At the PBE level, Ga₂NiTa (No. 139) (with the lattice vectors of TaNiAl₂) shows a calculated energy gap of 0.00 eV.
At the r²SCAN+SOC level, HfZr2Nb2N5 (R3m) (at 8 GPa) shows a calculated energy gap of 0.00 eV.
According to HSE06@PBE, Al₂GaN₃ (No. 71) (biaxially strained by -1% in the (001) plane) has a calculated energy gap of 3.85 eV. As measured, Al2GaN3 (alloy, P63mc) has a band gap of 4.87 eV (film, optical transmittance and reflectance).
At the HSE06@PBE level, CdHgCs₄Te₂ (No. 166) (biaxially strained by -1% in the (0001) plane) shows a calculated energy gap of 2.25 eV.
According to revPBE, SnHf₂SiO₈ (No. 119) has a calculated energy gap of 3.70 eV.
At the PBE0+D3(BJ) level, GaAl₂In₂Y₃N₈ (No. 8) shows a calculated energy gap of 3.04 eV.
At the HSE06 level, Al₂PbCeO₆ (No. 155) (biaxially strained by -3.6% in the (0001) plane) (remark: doubtful: the step to a band edge, which was taken from another method's bands, may not hold here) shows a calculated energy gap of 1.13 eV.
According to r2SCAN, L12 InAg₃ (+3% strain applied along the [001] axis) has a calculated energy gap of 0.00 eV.
According to PBEsol, WGe₃O₈ (No. 5) (with the lattice vectors of WSi₃O₈) has a calculated energy gap of 0.61 eV.
According to HSE06, niobium pentoxide (No. 59) has a calculated energy gap of 3.63 eV. As measured, Nb2O5 (orthorhombic, Pbam) has a band gap of 3.5 eV.
At the LDA level, HfNbC2 (P4/mmm) (+3% biaxial strain in the (001) plane) shows a calculated energy gap of 0.00 eV.
According to PBE0, CdSiNSb (No. 156) (at 1.5 GPa) has a calculated energy gap of 0.87 eV.
According to HSE06@PBE, argutite (germanium dioxide) (biaxially strained by -1% in the (001) plane) has a calculated energy gap of 3.54 eV. In experiments on unstrained GeO2 (rutile, P42/mnm), the band gap is 4.68 eV.
According to PBEsol+U, Zn₂STe (No. 156) (P3m1 site ordering, fraction of unlike pairs = 38%) has a calculated energy gap of 0.43 eV. Measurements on ZnS0.5Te0.5 (alloy) find a band gap of 2.36 eV.
According to PBE+D3(BJ), ReMo₃S₅Se₃ (No. 156) (biaxially strained by +0.8% in the (0001) plane) has a calculated energy gap of 0.00 eV.
According to PBE, a free-standing 2D crystal of GeAsSe (+1% in-plane uniaxial strain perpendicular to the shortest lattice vector) has a calculated energy gap of 1.75 eV.
At the PBEsol level, AsRuO3 (R3m) (+1.6% biaxial strain in the (0001) plane, other dimensions held) shows a calculated energy gap of 0.00 eV.
At the HSE06@PBE level, Li7SbO6 (R3) shows a calculated energy gap of 5.55 eV.
According to r2SCAN, Al₄LuYC₄ (No. 83) has a calculated energy gap of 0.00 eV.
At the PBE level, lanthanum scandate (No. 156) shows a calculated energy gap of 3.47 eV. Experimentally, LaScO3 (Pnma) has a band gap of 6.0 eV (onset of optical conductivity).
According to WC, SiO2 (I41/amd) has a calculated energy gap of 5.66 eV. Experimentally, SiO2 (phase not stated) has a band gap of 9.0 eV (300 K).
At the PBEsol level, GaIn₃Sc₂N₆ (No. 8) shows a calculated energy gap of 1.10 eV.
At the revPBE level, InScYN₃ (No. 156) (biaxially strained by -1.5% in the (0001) plane) shows a calculated energy gap of 1.11 eV.
According to PBE0, SiGe7 (Pmm2) (-1% biaxial strain in the (100) plane) has a calculated energy gap of 1.33 eV.
At the PBEsol level, Ti2SiO6 (C222) shows a calculated energy gap of 3.63 eV.
At the AM05 level, MoCo (No. 221) (with the lattice vectors of WMo) shows a calculated energy gap of 0.00 eV.
According to PBE, TiZrSr₂O₆ (No. 38) (relaxed from orthorhombic Amm2) has a calculated energy gap of 2.93 eV.
At the PBEsol level, a free-standing 2D crystal of GaIn₅Te₂Se₄ (both in-plane lattice constants changed by +1.5%) shows a calculated energy gap of 1.12 eV.
According to GLLB-SC, Zn₂CdMgO₄ (No. 6) has a calculated energy gap of 2.40 eV.
According to PBE+D3, magnesium phosphide (No. 224) has a calculated energy gap of 1.07 eV. As measured, Mg3P2 (Ia-3) has a band gap of 1.6 eV (approximate value).
According to PBE, fergusonite lanthanum niobate (biaxially strained by +3% in the (001) plane) has a calculated energy gap of 4.03 eV. When LaNbO4 (C2/c) is measured, the optical gap is 4.35 eV (from a fit that allows for excitons, at an unstated temperature, by diffuse reflectance, on a powder).
At the PBE+D3(BJ) level, Ge₅SiN₈ (No. 82) (biaxially strained by +1% in the (001) plane) shows a calculated energy gap of 2.02 eV.